Compound & Space group & Case & Method & Remark & Result & experiment \\
\hline
monoclinic Ni$_{3}$Sn$_{4}$ & C2/m & uniaxial [010] strain of +1% & r²SCAN+SOC & - & density of states within about 0.2 eV of the Fermi energy 0.395 states/eV per atom; strain energy 0.659 meV per atom; uniaxial tensile stress (negative in compression) 1.198 GPa & - \\
orthorhombic ordered GaTe$_{0.5}$S$_{0.5}$ & Fmmm & - & PET-OMAD-S (machine-learned potential) & - & enthalpy of formation -0.3 eV per atom & - \\
cubic EuPd$_{2}$ & Fd$\bar{3}$m & - & DFT (PBEsol) & - & magnetic moment 2.3 μB/atom & net moment = 2.33 μB/atom (by magnetisation measurements, on a single crystal) \\
orthorhombic FeNiF$_{4}$ & Cmmm & - & SevenNet-0 (machine-learned potential) & without LO-TO splitting & ω$_{max}$(Γ) 488 1/cm & - \\
cubic Ni$_{2}$ZnCu & Fm$\bar{3}$m & - & PET-OMat-S (machine-learned potential) & - & K$_{0}$ 161 GPa & - \\
tetragonal SrPbRu$_{2}$O$_{6}$ & I$\bar{4}$2m & +1% equibiaxial strain in (110), other strain components zero & optB88-vdW & - & density of states within about 0.2 eV of the Fermi energy 0.571 states/eV per atom; spin polarization around the Fermi energy -23.70 %; largest local spin magnetic moment μ$_{spin}$ 0.987 Bohr magnetons & - \\
orthorhombic Ti$_{2}$RuIrO$_{8}$ & Cmm2 & - & DFT (PBE) & - & lattice parameter a 6.589 Å; b lattice parameter 6.591 Å; c-axis length 5.965 Å; ρ 6.628 g/cc; ⟨d$_{NN}$⟩ 1.953 Å; min. Ti–1NN distance 1.929 Å & - \\
antifluorite magnesium plumbide & - & at a pressure of 6 GPa & EAM (force field) & - & V/N 26 Å^3/atom & Mg2Pb (Fm-3m) at ambient pressure: volume = 26.62 Å³/atom (diffraction) \\
tetragonal Hf$_{2}$Ge & I4/mcm & -1% equibiaxial strain in (001) & RPBE & - & density of states within about 0.2 eV of the Fermi energy 0.383 states/eV per atom & - \\
tetragonal CSi$_{3}$ & P$\bar{4}$m2 & - & GFN1-xTB (tight binding) & - & lowest zone-center optical phonon frequency (negative if imaginary) 181.5 1/cm & - \\
clausthalite (lead selenide) & - & - & hybrid DFT (HSE06) & - & theoretical direct band gap 0.572 eV & smallest direct gap = 0.29 eV (rocksalt, 300 K, direct) \\
tetragonal ordered Ba$_{0.5}$Sr$_{0.5}$RuO$_{3}$ & P4/mmm & - & DFT (PBE) & - & enthalpy of formation -1.8 eV per atom & - \\
monoclinic TaVSe$_{5}$ & Pm & - & HSE06+D3(BJ) & doubtful: the step to a band edge, which was taken from another method's bands, may not hold here & theoretical electronic band gap 0.0 eV & - \\
TiNbC & R3m & - & DFT (PBE) & - & enthalpy of formation -0.6 eV per atom & - \\
hexagonal CoCu & P$\bar{6}$m2 & -0.8% equibiaxial strain in (10$\bar{1}$0) & DFT (PBE) & - & theoretical electronic band gap 0.0 eV & - \\
rhombohedral BaSrNI & R3m & - & DFT (PBEsol) & - & K$_{0}$ 43 GPa & - \\